Computed values

Compound; Symmetry; System; Method; Remark; Cell volume per atom [Å3/atom]; expt.
GaInTe3; P63/mmc; -; DFT (PBE); -; 33.2; -
Y3AlO6; Cm; -; PET-OMAD-S (machine-learned potential); -; 13.9; -
GeSi2; I-4m2; +1% uniaxial strain along [001]; DFT (PBEsol); -; 21.1; -
In2PAs; I-42d; -; DFT (PBE); -; 28.0; -
GeSiN2O; P21; -; DFT (PBE); -; 13.2; -
wurtzite CdTe; P63mc; -; revPBE+D3(BJ); -; 34.4; CdTe (F-43m): volume 34.01 Å³/atom (diffraction)
Ni4Si3Ge; Pm; -3.6% biaxial strain in the (010) plane; DFT (r2SCAN); -; 12.0; -
Hf5CN4; R-3m; +2% biaxial strain in the (0001) plane; PET-OMAD-S (machine-learned potential); -; 11.8; -
GeO (germanous oxide); Cmc21; at 4 GPa; DFT-LDA; -; 12.7; -
AlInTi4O2; P-6m2; +0.8% biaxial strain in the (10-10) plane; CHGNet 0.3.0 (machine-learned potential); -; 14.2; -
GeSiO4; P21/c; +2.25% uniaxial strain along [001]; DFT (r2SCAN); -; 8.6; -
ZrSiO4 (zirconium(IV) silicate); Amm2; -; DFT-LDA; -; 22.8; ZrSiO4 (I41/amd): volume 10.91 Å³/atom (diffraction)
NbTaN2; Imm2; -; DFT (PBE); -; 10.9; -
NbHfCN; R3m; -; PET-OMat-S (machine-learned potential); -; 11.7; -
AlCu2Ag; F-43m; -; DFT (PBEsol); -; 13.5; -
ZnLi2O2; P21/c; -; DFT (PBE); -; 10.7; -
Al5W3; Pmmm; -; PET-OMAD-S (machine-learned potential); -; 15.0; -
Zr3Ge3N8; R3; -; DFT (PBE); -; 13.8; -
NbLaBa2O6; C2/m; -1.5% uniaxial strain along [001]; DFT (PBE); -; 16.4; unstrained NbLaBa2O6 (C2/m): volume 15.61 Å³/atom (300 K, diffraction)
MoW2TaSi8; P2/m; -; DFT (r2SCAN); -; 13.7; -
Mo2WSi6; C222; -0.8% uniaxial strain along [010]; PET-OMAD-S+D3(BJ) (machine-learned potential); -; 12.8; -
FeBr3 (iron tribromide); R-3; -; DFT-LDA; not the ground state; 25.1; -
Na2Cs2Sb2O5; Cm; -; DFT (PBE); -; 25.9; -
SnCu2ZnO5; P3m1; -; rev-vdW-DF2; -; 12.6; -
Bi2AlIn; R-3m; -3% uniaxial strain along [0001]; DFT (PBE); -; 29.2; -
ZrTiGe2; Amm2; -; DFT (PBE); -; 17.8; -
NbCuCs2Se4; Fddd; at 1 GPa; PET-OMAD-S (machine-learned potential); -; 30.7; NbCuCs2Se4 (Fddd) at ambient pressure: volume 33.39 Å³/atom (293 K, diffraction)
CdMgSTe; P3m1; +2% biaxial strain in the (0001) plane; PW91; -; 30.5; -
rocksalt magnesium selenide; -; +1.2% biaxial strain in the (111) plane; DFT (PBEsol); -; 20.5; -
trigonal Se; P3121; -; PBE+D3(BJ); doubtful: it relaxed to a cell whose proportions differ from the given one's by over 8%; 24.4; volume 26.10 Å³/atom (diffraction)
Cu5Li; P6/mmm; -; SCAN; -; 13.1; -
Ta5MoC6; P-3m1; -; PET-MAD-S 1.6 (machine-learned potential); -; 11.0; -